Calculations on Sn6O [P-31m] (at 4 gigapascals) with SevenNet-0 (machine-learned potential) yield a volume per atom of 22.1 Å3/atom. With MACE-MPA-0 (machine-learned potential), we obtain for Ga2AlP3 [I-4m2] (ε_[100] = -0.5%, uniaxial) a volume per atom of 20.8 Å3/atom. With DFT (PBEsol), we obtain for Li2TaNbO6 [R-3] (ε_[1-100] = +1%, uniaxial) a volume per atom of 10.6 Å3/atom. With PET-MAD-S 1.6+D3(BJ) (machine-learned potential), we obtain for PtS2 [P-3m1] (ε_[1-100] = -0.8%, uniaxial) (remark: doubtful: it relaxed to a cell whose proportions differ from the given one's by over 8%) a volume per atom of 18.5 Å3/atom. In experiments on unstrained PtS2 (P-3m1), the volume is 18.26 Å³/atom (diffraction). Calculations on ZrTi3O8 [C222] (ε_[001] = -2.4%, uniaxial) with GFN1-xTB (tight binding) yield a volume per atom of 10.8 Å3/atom. Calculations on Ge5Si9 [C2] (+1.6% biaxial strain in the (001) plane) with MACE-MPA-0 (machine-learned potential) yield a volume per atom of 21.8 Å3/atom. Calculations on PbCaFeNbO6 [F-43m] with DFT (PBE) (remark: not the ground state) yield a volume per atom of 12.8 Å3/atom. With MACE-MPA-0 (machine-learned potential), we obtain for Ta3SnS6 [P63/mcm] (-0.8% biaxial strain in the (11-20) plane) a volume per atom of 21.4 Å3/atom.